Calculated properties

[GGA-PBEsol] B3 MgS: compression modulus = 58 GPa; vs measured: MgS (Fm-3m): bulk modulus = 78.9 GPa (powder, high-pressure equation of state)
[HISS] CaLa2InO (space group P4/mmm): calculated bandgap = 0.00 eV
[MACE-MPA-0 (machine-learned potential)] SnSrAu₂Cl₆ (space group R3̄, #148) (remark: doubtful: it relaxed to a cell whose proportions differ from the given one's by over 8%): maximum phonon frequency at Γ (simulation cell) = 231.2 cm⁻¹
[r²SCAN] FrTlBr2 (space group R-3m): atomic volume = 44.0 Å3/atom
[GGA-PBEsol] W₄Ti (space group P1̄, #2): atomic volume = 15.6 Å3/atom
[PET-OMat-S (machine-learned potential)] Zr3Hf3Ge2Si (space group P-62m): atomic volume = 19.8 Å3/atom
[PBEsol+D3(BJ)] Zn₅MgSe₆ (space group Pmm2, #25) (remark: doubtful: it includes the strain energy of another functional's geometry): formation enthalpy = -0.68 eV atom⁻¹
[TASK] SbP₃ (space group R32, #155), with the lattice vectors of AsP₃: calculated bandgap = 0.00 eV
[r2SCAN0] ThSrBr₆ (space group R3̄, #148), with the lattice vectors of SrThCl₆: calculated bandgap = 6.48 eV
[rSCAN] Ga₄V₂Hf (space group I4/mmm, #139): average DOS within approximately ±0.2 eV of the Fermi level = 0.343 states/eV per atom
[HSE12s] α-quartz GeO₂ (space group P3₁21, #152), +1.6% uniaxial strain parallel to [11̄00]: calculated bandgap = 5.88 eV; vs measured: unstrained GeO2 (hexagonal, quartz type, P3121): band gap = 6.6 eV
[PET-OMat-S (machine-learned potential)] Ce₂N₂Se (space group P3̄m1, #164): atomic volume = 18.8 Å3/atom